DFT results

revPBE gives stannite Cu2CdSnSe4 (I-42m) a length of lattice vector a of 5.972 Å and a lattice constant c of 11.716 Å. As measured, it has a = 5.825, c = 11.389 Å (295 K, powder XRD).
PBE+D3 gives cubic perovskite TlMnCl3 (remark: D3 may have made this false) a length of lattice vector a of 5.034 Å. Experiment gives TlMnCl3 (Pm-3m) a = 5.02 Å (G0, cubic perovskite, 330 K).
GGA-PBEsol gives cubic SrTiO3 (Pm-3m) a length of lattice vector a of 3.891 Å. In the lab, SrTiO3 (Pm-3m) shows a = 3.905 Å (cubic perovskite, single crystal, XRD).
PBE0 predicts that defect chalcopyrite CdIn2Te4 has a length of lattice vector a of 6.367 Å and a lattice constant c of 12.536 Å. In experiments on it, a = 6.205, c = 12.401 Å (X-ray diffraction).
RPBE gives defect chalcopyrite HgIn2Se4 a length of lattice vector a of 6.158 Å and a lattice constant c of 12.016 Å. As measured, HgIn2Se4 (I-4) has a = 5.76, c = 11.8 Å.
r²SCAN-L predicts that UB4 (P4/mbm, no. 127) has a length of lattice vector a of 7.031 Å and a lattice constant c of 3.963 Å. As measured, it has a = 7.07, c = 3.97 Å (tetragonal).
HSEsol gives NaIn(TeO3)2 (Pbca, no. 61) a length of lattice vector a of 8.168 Å, a lattice parameter b of 13.500 Å and a lattice constant c of 10.599 Å. In experiments on it, a = 8.265, b = 13.568, c = 10.673 Å (298 K, diffraction, on the paper's own axes).
r²SCAN gives delafossite CuGaO2 (R-3m, no. 166) a length of lattice vector a of 2.966 Å and a lattice constant c of 17.149 Å. Measurements on CuGaO2 (R-3m) find a = 2.98, c = 17.1 Å (delafossite).
PBE+D3 predicts that α-MnS (Fm-3m) (remark: D3 may have made this false) has a length of lattice vector a of 5.040 Å. When it is measured, a = 5.224 Å (rock salt, diffraction reference card).
B3LYP predicts that RbBO2 (R-3c) has a length of lattice vector a of 13.269 Å and a lattice constant c of 8.076 Å. When it is measured, a = 13.157, c = 7.743 Å (293 K, diffraction).
r²SCAN gives omeiite (OsAs2) (Pnnm, no. 58) a length of lattice vector a of 5.423 Å, a lattice parameter b of 6.210 Å and a lattice constant c of 3.042 Å. Measurements on it find a = 5.412, b = 6.19, c = 3.013 Å (on the paper's own axes).
PBE+D3 predicts that BaSnS2 (P21/c, no. 14) has a length of lattice vector a of 6.085 Å, a lattice parameter b of 12.079 Å, a lattice constant c of 6.226 Å and a β of 96.84 °. Measurements on it find a = 6.092, b = 12.162, c = 6.246 Å (monoclinic, P21/c setting, powder XRD, on the paper's own axes).
HSE gives Gd3Ga5O12 garnet a length of lattice vector a of 12.380 Å. In experiments on Gd3Ga5O12 (Ia-3d), a = 12.376 Å (garnet, high-purity stoichiometric).
B3LYP gives Fe2VSn (Fm-3m) a length of lattice vector a of 6.155 Å. In the lab, it shows a = 5.959 Å (diffraction).
optB88-vdW gives α-Na3PS4 a length of lattice vector a of 6.924 Å and a lattice constant c of 7.069 Å. Measurements on it find a = 6.952, c = 7.076 Å (tetragonal).
HSE predicts that B2 TiNi (Pm-3m) has a length of lattice vector a of 3.023 Å. Experiment gives it a = 3.015 Å.
optB86b-vdW predicts that antifluorite Rb2S has a length of lattice vector a of 7.703 Å. Experiment gives it a = 7.65 Å (antifluorite).
HSE06+D3 predicts that cotunnite-type BaI2 has a length of lattice vector a of 8.716 Å, a lattice parameter b of 5.210 Å and a lattice constant c of 10.551 Å. In experiments on it, a = 8.922, b = 5.304, c = 10.695 Å (diffraction, on the paper's own axes).
revPBE+D3 gives CoGa3 (P42/mnm, no. 136) a length of lattice vector a of 6.184 Å and a lattice constant c of 6.328 Å. When it is measured, a = 6.23, c = 6.431 Å.
revPBE+D3 predicts that rock-salt NbC (Fm-3m, no. 225) has a length of lattice vector a of 4.430 Å. In the lab, NbC (Fm-3m) shows a = 4.461 Å (γ, fcc (rock-salt)).
revPBE+D3 predicts that Fe3Al2Si3O12 garnet (remark: D3 may have made this false) has a length of lattice vector a of 11.536 Å. Experiment gives it a = 11.526 Å (almandine).
optB86b-vdW predicts that KB6 (Pm-3m, no. 221) has a length of lattice vector a of 4.213 Å. Experiment gives KB6 (Pm-3m) a = 4.233 Å (cubic).
vdW-DF-cx gives stibnite Sb2S3 (Pnma) a length of lattice vector a of 11.227 Å, a lattice parameter b of 3.846 Å and a lattice constant c of 10.979 Å. Experimentally, it has a = 11.33, b = 3.83, c = 11.25 Å (diffraction, on the paper's own axes).
optB86b-vdW gives CuAu-type NbIr a length of lattice vector a of 2.857 Å and a lattice constant c of 3.875 Å. Experimentally, it has a = 2.848, c = 3.863 Å (diffraction).